- Co2AgAl3 intermetallic (P4/mmm): r²SCAN mean atomic volume 12.9 Å^3/atom
- SrZnO2 (Pnma): r²SCAN mean atomic volume 13.8 Å^3/atom [measured: volume = 13.90 Å³/atom (diffraction)]
- Y2Ga2Se (yttrium gallium selenide) (R-3m), (11-20) surface, 8.2 Å film: LDA (remark: doubtful: it includes the strain energy of another functional's geometry) specific surface energy 1.42 J/m²
- Cd6S2SeTe3 (Cm): PBEsol theoretical band-gap energy 0.33 eV
- Ge2Bi2S2Te3 (R3m), neutral vacant Te site (next to 3 Ge), 36-atom cell: HSE06 theoretical largest gap near E_F 0.513 eV, theoretical occupied-unoccupied gap 0.054 eV
- Mg2In7 intermetallic (P-31m), (0001) surface, 14.4 Å film: PBEsol theoretical band-gap energy 0.00 eV
- Ba2AuAg3Sn4 intermetallic (P-4m2), In at the Au position, 1 in 4: PBEsol electronic DOS in a window of about ±0.4 eV centered on the Fermi energy 0.446 states/eV per atom
- beta-TeI (C2/m): HSE06+D3(BJ) theoretical band-gap energy 1.35 eV [measured: band gap = 0.78 eV (β, single crystal, thermal gap from conductivity, electrical conductivity vs temperature)]
- ZnSn2 intermetallic (Fm-3m), neutral vacant Sn site, 24-atom cell, Sn-rich: PBEsol (remark: doubtful) formation enthalpy 0.80 eV
- WPt12 intermetallic (Im-3), (001) surface, 11.1 Å film: r²SCAN+D3(BJ) electronic DOS in a window of about ±0.2 eV centered on the Fermi energy 1.137 states/eV per atom
- Sc4FeCo3, (100) film, about 9 Å thick ({110} on the underlying cubic axes), with Ru for the outermost Co: HSE06 total magnetic moment per atom 0.35 μ_B/atom
- Sc4Pt2CuZn, (11-20) film, about 9 Å thick ({110} on the underlying cubic axes), with Ni for the outermost Cu: HSE06 theoretical band-gap energy 0.00 eV